DFT results

When the gas-phase ligand exchange Sn(N(CH3)2)4 + Si2H6 → SnH(N(CH3)2)3 + CH3N(CH3)SiH2SiH3 is calculated with PW6B95-D3(BJ)//ωB97X-D3(BJ) (remark: not checked against measurements), the reaction enthalpy ΔHr (298 K) is -38.2 kJ/mol.
When hexagonal Laves phase YOs2 is calculated with PBEsol (remark: not checked against measurements; the phonons aren't converged; the lattice has imaginary phonons at 295 K in one or more functionals), the electron-phonon coupling constant λ is 1.16, the transport electron-phonon coupling constant λtr along a is 1.15, the c-axis transport electron–phonon coupling constant is 1.08 and the ω_log is 11.3 meV. As measured, it has an electron–phonon coupling constant of 0.63 (hexagonal Laves C14, MgZn2-type, by McMillan's formula, heat capacity with McMillan inversion).
We ran rev-vdW-DF2 on substitutional Ti at the Zr site 4.6 Å below the Si-terminated ZrSi2(021) surface (lattice constants c < a < b) (remark: this method missed its lab check on pure metals) and found that its substitution energy of Ti for Zr relative to bulk Ti and bulk Zr is 0.55 eV.
We ran rev-vdW-DF2 on an ordered monolayer of the carboxylic acid C13H23F3O2 (R-COOH → RCOO* + ½ H2, R = 12,12,12-trifluorododecyl) on pristine (110) face of NiAl (molecules packed at 3.46 per nm², 2 to a cell) (remark: this kind of calculation missed its lab check; such tilts were far too large) and found that its mean polar angle of the tail axes w.r.t. the surface normal is 51 deg.
We ran r²SCAN+rVV10 on the reaction Zr(OCH3)3* + F* + CH3OH(g) → Zr(OCH3)4* + HF(g) at a top Zr atom (originally bonded to 6 F; already out on the surface, 6.4 Å from its lattice site) on fluorinated (-111)-oriented slab of monoclinic ZrO2 with 18.0 × 10¹⁴ fluorine atoms per cm² (restructured surface, 1.33 nm² supercell) (remark: not checked against measurements; includes a rearrangement of the surface; the surface has many rebuilt forms, and lower ones may exist; the surface is metastable, as it has a lower form) and found that its reaction energy of the ligand uptake step is 0.35 eV.
We ran r²SCAN ΔSCF on r²SCAN+rVV10 geometries on a Cl atom (in Cl3Ta; bonded to Ta) of the adsorbed product of the step O-H* + O-TaCl4* → (O)2TaCl3* + HCl (earlier: TaCl5 binds at O-H and loses Cl as HCl) on hydroxyl-covered (0001) face of alpha-Al2O3 bearing 15.3 bridged OH groups per square nanometre (at a coverage of 0.73/nm²) (remark: its lab check passed, but had no case like this; the product may have lower forms) and found that its Cl 2p3/2 core-level binding energy (CLBE, from the surface's pre-adsorption vacuum level, aligned to one measured peak) is 203.25 eV.
When Bi on Ni's site in Ni2Si (Pnma) (the lowest of the inequivalent sites) is calculated with optB86b-vdW on r²SCAN geometries (remark: not checked against measurements), the Bi impurity formation energy, referenced to bulk Bi and bulk Ni is 5.36 eV.
We ran r²SCAN with half a core hole on an O atom (neighbours Ga at 1.89 Å (which has 4 O), Ga at 1.93 Å (4 O), Ga at 1.94 Å (4 O); 2.22 Å from the defect) at an O vacancy (charge +2; the missing O was bonded to 3 Ga; nearest metals Ga at 2.2 Å, Ga at 2.3 Å, Ga at 2.4 Å, Ga at 2.9 Å and Ga at 3.3 Å) in amorphous GaZnO_x (Ga/Zn = 5/1) (spectral broadening 1 eV, measured ZnO peak used as the energy calibration standard) (remark: such values missed their lab check; a learned potential made the glass) and found that its oxygen K-edge photoabsorption onset (defined by σ reaching 0.25 Mb) is 532.98 eV, its E_centroid (O K-edge XAS, 528–548 eV) is 538.80 eV, its location of the 1st of 3 maxima in the O K-edge absorption cross-section is 535.2 eV, its position of the 2nd of 3 oxygen K-edge absorption peaks is 537.5 eV and its O K-edge XANES peak position (peak 3 of 3) is 543.9 eV.